First-principles data

## potassium niobate (Pm3̄m)
BEEF-vdW results
volume: 13.2 Å³/atom
observed: KNbO3 (P4mm): volume 12.98 Å³/atom (diffraction)

## AlB2-type tantalum diboride (P6/mmm)
vdW-DF3-opt2 results
lattice constant a: 3.090 Å
c-axis length: 3.315 Å
observed: a = 3.085 Å (hexagonal)

## wulfenite (PbMoO4) (I41/a)
BEEF-vdW results
lattice constant a: 5.540 Å
c-axis length: 12.447 Å
observed: a = 5.42, c = 12.1 Å (wulfenite)

## thortveitite-type manganese pyrophosphate
revPBE+D3 results
remark: D3 may have made this false
clamped-ion dielectric permittivity ε(∞): 3.42